Computed values

compound & symmetry & measured & method & result \\
\hline
Ba$_2$NbSnO$_6$ & P4/mmm, No. 123 & - & MACE-MPA-0 (machine-learned potential) & elastic constant C44 70.06 GPa \\
Bi$_2$SbSe$_3$ & P3m1, No. 156 & - & DFT-LDA & elastic constant C44 35.63 GPa \\
hexagonal tungsten disilicide & P6$_2$22, No. 180 & WSi2 (I4/mmm): Poisson's ratio 0.15 (single crystal, ultrasonic pulse echo at room temperature), Debye temperature 625 K (single crystal, from elastic constants, from pulse-echo elastic constants at room temperature) & DFT (PBE) & elastic constant C44 137.8 GPa; Poisson's ratio (Hill average) 0.227; longitudinal speed of sound in a polycrystal 6.541 km/s; transverse speed of sound in a polycrystal 3.889 km/s; elastic Debye temperature 536.8 K \\
fluorite-type Al2Pt & Fm-3m & - & DFT (PBEsol) & elastic constant C44 46.12 GPa; Poisson's ratio (Hill average) 0.365; longitudinal speed of sound in a polycrystal 4.905 km/s; transverse speed of sound in a polycrystal 2.263 km/s; elastic Debye temperature 294.4 K \\